crystal & space group & method & volume [Å^3/atom] & observed \\
\hline
half-Heusler ZrCoSb & F-43m & r²SCAN0 & 18.1 & - \\
Nb2SnC MAX phase & P63/mmc & r²SCAN, at 300 K with vibrations & 16.1 & - \\
Cr2N & P-31m, No. 162 & r²SCAN & 10.3 & volume = 9.97 Å³/atom (diffraction) \\
K2Sn2S5 & C2/c, No. 15 & BEEF-vdW & 28.1 & - \\
monoclinic Cu6Sn5 & - & PBE & 18.4 & volume = 17.78 Å³/atom (diffraction) \\
Pt5Se4 & P21/c, No. 14 & BEEF-vdW & 19.7 & volume = 18.35 Å³/atom (diffraction) \\
orthorhombic EuF3 & - & r²SCAN+D4 & 12.7 & volume = 12.74 Å³/atom (diffraction) \\
Tl2Te3 & Cc, No. 9 & HSE06 & 37.0 & volume = 32.91 Å³/atom (diffraction) \\
D022 NbAl3 & I4/mmm & r²SCAN & 15.8 & - \\
Tl2Hg3Se4 & C2/c, No. 15 & LAK & 32.9 & volume = 27.26 Å³/atom (293 K, diffraction) \\
KSbSe2 & P-1, No. 2 & r²SCAN0 & 31.3 & volume = 30.48 Å³/atom (diffraction) \\
6H-B Ba3NiSb2O9 & - & r²SCAN0 & 13.7 & volume = 14.15 Å³/atom (diffraction) \\
Th3N4 & R-3m, No. 166 & PET-MAD (a learned potential that was trained on r²SCAN), at its own relaxed structure and not DFT's & 16.6 & volume = 16.94 Å³/atom (diffraction) \\
Ge & - & LDA & 22.2 & volume = 22.63 Å³/atom (diffraction) \\
orthorhombic CaCl2 & Pnnm, No. 58 & PBE0 & 28.8 & volume = 28.09 Å³/atom (diffraction) \\
zircon-type TmPO4 & - & MS2 & 11.4 & volume = 11.62 Å³/atom (diffraction) \\